Simulation summary

| compound | space group | system | theory | result | expt. |
|---|---|---|---|---|---|
| Li₂V₃SbO₈ | No. 166 | - | r2SCAN meta-GGA | largest spin moment on one atom 1.830 μB | - |
| CrHfCN | Cm | - | WC | largest spin moment on one atom 1.948 μB | - |
| cadmium manganese oxide CdMn₂O₅ | No. 63 | - | r2SCAN meta-GGA | largest spin moment on one atom 3.040 μB | - |
| MnZnS2 | Cm | - | DFT-LDA | largest spin moment on one atom 4.302 μB | - |
| MnZnCl₂Br₂ | No. 12 | lattice fixed to that of MnNiCl₂Br₂ | r2SCAN0 | largest spin moment on one atom 4.524 μB | - |
| potassium nickel thallium fluoride KNiTlF₆ | No. 74 | - | r2SCAN meta-GGA | largest spin moment on one atom 1.740 μB | - |
| Na₂Cu₂TeO₆ | No. 12 | - | PBEsol+U | largest spin moment on one atom 0.706 μB | - |
| cesium nickel chloride CsNiCl₃ | No. 194 | under uniaxial strain of +2.4% in the [0001] direction, other dimensions fixed | PBEsol+U | largest spin moment on one atom 1.704 μB; energy relative to the unstrained cell 2.140 meV/atom; uniaxial stress, positive in tension 1.342 GPa | unstrained CsNiCl3 (P63/mmc): ordered moment = 0.9 μB (for Ni, neutron diffraction) |
| Ag3VO3 | I-43m | - | PBE+U | largest spin moment on one atom 0.000 μB | - |
| CrP₃O₉ | No. 9 | - | PBE+U | largest spin moment on one atom 2.890 μB | - |
| copper manganese bismuth telluride CuMn₂BiTe₄ | No. 8 | - | DFT (PBE) | largest spin moment on one atom 4.149 μB | - |
| cesium chromium vanadium oxide Cs₂Cr₂V₂O₉ | No. 1 | - | PBE+U | largest spin moment on one atom 2.980 μB | - |
| Na2NiF5 | C2/m | - | r2SCAN meta-GGA | largest spin moment on one atom 2.160 μB | - |
| CeGa2Al2 | I4/mmm | - | PW91 | largest spin moment on one atom 0.622 μB | ordered moment = 1.2 μB (for Ce) |
| thallium zinc cobalt fluoride TlZnCoF₆ | No. 163 | - | PBE+U | largest spin moment on one atom 2.800 μB | - |
| filled skutterudite SrFe₄Sb₁₂ | - | - | r2SCAN+rVV10 | largest spin moment on one atom 0.858 μB | - |